Calculated properties

Hf<sub>6</sub>V<sub>3</sub>W<sub>4</sub>P (hafnium vanadium tungsten phosphide) in P6<sub>3</sub>/mmc; GGA-PBE; largest local spin magnetic moment μ<sub>spin</sub> 1.120 μB
beta-Si<sub>3</sub>N<sub>4</sub> in P6<sub>3</sub>/m, +2.4% uniaxial strain along [1-100]; GGA-PBE (remark: without LO-TO splitting); maximum zone-center phonon frequency (no LO-TO splitting) 1016 1/cm; vs lab value: unstrained Si3N4 (P63/m): highest zone-centre phonon = 1047 cm⁻¹ (Raman)
La<sub>3</sub>YN (lanthanum yttrium nitride) in Pm-3m; MACE-MPA-0 (machine-learned potential); Voigt–Reuss–Hill shear modulus 28.05 GPa; VRH-averaged elastic modulus E 70.55 GPa; elastic stiffness constant C<sub>11</sub> 73.78 GPa; elastic stiffness constant C<sub>12</sub> 35.82 GPa; elastic stiffness constant C<sub>44</sub> 36.45 GPa
SiGe in P3m1, at 3 GPa; GFN1-xTB (tight binding) (remark: doubtful: the gap is so narrow that the bands may be crossed or inverted); calculated VBM–CBM gap 0.14 eV; vs lab value: Si0.5Ge0.5 (alloy, amorphous): optical gap = 1.45 eV (film, hydrogenated a-Si,Ge:H, about 50 at.% Ge, glow discharge, Tauc plot)
rocksalt InN; GGA-PBEsol; ρ 8.489 g cm⁻³; average nearest-neighbor distance 2.327 Å; unit-cell edge length a 4.654 Å; mean distance d<sub>avg</sub> of the 6 nearest atoms from the In site 2.327 Å; vs lab value: InN (wurtzite, P63mc): density = 6810 kg/m³ (300 K)
TaN in P63/mmc; PET-OMAD-S (machine-learned potential) (remark: without LO-TO splitting); maximum zone-center phonon frequency (no LO-TO splitting) 663 1/cm
FeNbO<sub>4</sub> (iron niobium oxide) in Cmmm, spins alternating (001) planes; LAK; magnetic moment 0.00 μ_B/atom
intermetallic Ca<sub>2</sub>In in Pnma, -2% biaxial strain in the (001) plane; GGA-PBEsol; largest Ca–ligand distance in the first coordination shell 3.814 Å; out-of-plane strain ε<sub>⊥</sub> for the (001) orientation 1.212 %